Calculated properties

At the LDA level, GaIn5As3P3 in #6 shows a mean distance from P to its 4 nearest neighbours of 2.511 Å and a mean distance from As to its 4 nearest neighbours of 2.569 Å.

According to r2SCAN+D3(BJ), a (001) film of SnCuAg (around 13 angstroms thick, outermost tin swapped out for gold) (remark: doubtful) has a work function of 4.41 eV.

According to GGA-PBEsol, HfZr5N8 in I-4 has a mean electron effective mass of 0.58 electron masses.

According to GFN1-xTB (tight binding), Ga4InAlN6 in #8 has a longitudinal speed of sound in a polycrystal of 5.480 km/s, a transverse speed of sound in a polycrystal of 2.969 km/s and an elastic Debye temperature of 414.8 K.

According to PBE+D3(BJ), zinc-blende Sn0.5Ge0.5(110) (8.6 Å thick hydrogen-passivated film) has a surface energy relative to the bulk and H2 molecules of 0.566 J/m².

At the GGA-PBEsol level, N substituting for O (site 4 of 4) in YScSi2O7 in C2 (4.76% N) shows a net spin moment of the cell of 1 μB.

At the r²SCAN level, a neutral P vacancy in In2PN in P-4m2 (32-atom cell) (remark: doubtful) shows a net spin moment of the cell of 0.928 μB.

According to GGA-PBEsol, the (10-10) surface of Sn2PbS3 in P-3m1 (7.2 Å film) has an ionization potential of 4.87 eV.

At the PET-OMAD-S (machine-learned potential) level, L12 Ag3Mg(111) in #221 (7.1 Å thick film) shows a surface energy of 0.95 J/m².

According to PET-OMat-S (machine-learned potential), C54-TiSi2(001) (8.4 Å thick film) has a surface energy of 1.70 J/m².

According to r²SCAN, AlSc2N3 in #71 has a lattice constant a of 3.067 Å, a lattice constant b of 4.436 Å, a lattice constant c of 9.191 Å, a density of 4.220 g/cm³, a mean distance to the nearest neighbour of 2.129 Å and a mean distance from Al to its 6 nearest neighbours of 2.135 Å.

According to GGA-PBEsol, In substituting for Cd in Li2CdPd in Fm-3m (25% In) (remark: doubtful) has a density of states within about 0.4 eV of the Fermi level of 0.281 states/eV per atom.

According to r2SCAN+rVV10, a sheet of CdI2-type GeI2 in P-3m1 (3 layers) has a cleavage energy of 0.22 J/m².

At the PET-OMAD-S+D3(BJ) (machine-learned potential) level, In2Sc2YN5(010) in #44 (4.7 Å thick film) shows a surface energy of 1.47 J/m².

According to GGA-PBE, YNi2P2 in I4/mmm has a density of states within about 0.2 eV of the Fermi level of 0.299 states/eV per atom.

According to GGA-PBEsol, Mg3P2(11-20) in #164 (8.3 Å thick film) has a mean distance to the nearest neighbour of 2.545 Å, a distance between the film's outermost nuclei of 6.384 Å and a shortest distance between two atoms of 2.503 Å.

At the GGA-PBE level, K4SeS in P4/mmm shows a density of 2.015 g/cm³, a mean distance to the nearest neighbour of 3.276 Å, a mean distance from Se to its 8 nearest neighbours of 3.325 Å and a mean distance from S to its 8 nearest neighbours of 3.266 Å.

According to GGA-PBE, AlZnSrSi2(11-20) in #156 (6.2 Å thick film) has a density of states within about 0.2 eV of the Fermi level of 0.285 states/eV per atom.

According to MACE-MPA-0+D3(BJ) (machine-learned potential), ordered Hf0.5Zr0.5O2 in #119 has a volume of 14.4 Å³ per atom.

At the GGA-PBE level, wurtzite AlN shows a volume of 10.7 Å³ per atom. In the lab, it shows a volume of 10.43 Å³/atom (diffraction).

At the SevenNet-0 (machine-learned potential) level, AgNiAl2 in #10 shows an energy of mixing from AlAg and AlNi in the R-3m structure of 60.37 meV/atom.

According to HSE06@PBE, a (110) film of SiO2 (with a thickness of about 12 Å) has a calculated smallest direct gap of 5.645 eV.

At the GGA-PBE level, C15 V2Hf in #227 (remark: doubtful) shows a density of states within about 0.4 eV of the Fermi level of 1.929 states/eV per atom.

At the HSEsol level, ordered Mg0.5Zn0.5O(010) in #12 (6.0 Å thick film) shows an ionization potential of 5.79 eV.

According to SevenNet-l3i5 (machine-learned potential), Al3NiPtCo in #38 has a formation energy of -0.74 eV per atom.

According to PBE+D4, GaInSe3 in #160 has a mean electron effective mass of 0.09 electron masses.

At the HSE06@PBE level, a sheet of ordered GeS0.25Se0.25Te0.5 in #6 (1L) (remark: doubtful) shows an electron affinity of 3.57 eV.

According to PBE+D3, a sheet of ordered InTe0.5Se0.5 in #160 (N = 2 layers) (remark: doubtful) has an ionization potential of 4.59 eV.

According to PBE+D3(BJ), a sheet of PtHfSe3Te in #6 (1L) (remark: doubtful) has a density of states within about 0.2 eV of the Fermi level of 0.162 states/eV per atom.

According to rev-vdW-DF2, ZnSnSeTe in #156 has a calculated gap between filled and empty levels of 0.000 eV.

At the LDA+U level, a Bi_{Ni} center in cubic perovskite NiKF3 (substitution level 1/6) shows a net spin moment of the cell of 1.085 μB and a largest spin moment on one atom of 1.721 μB.

At the HSE level, a F_{O} center (next to 1 Hf and 1 Zr) in ordered BaHf0.5Zr0.5O3 in #123 (16.7% F doping) (remark: doubtful) shows a net spin moment of the cell of 0.111 μB and a largest spin moment on one atom of 0.055 μB.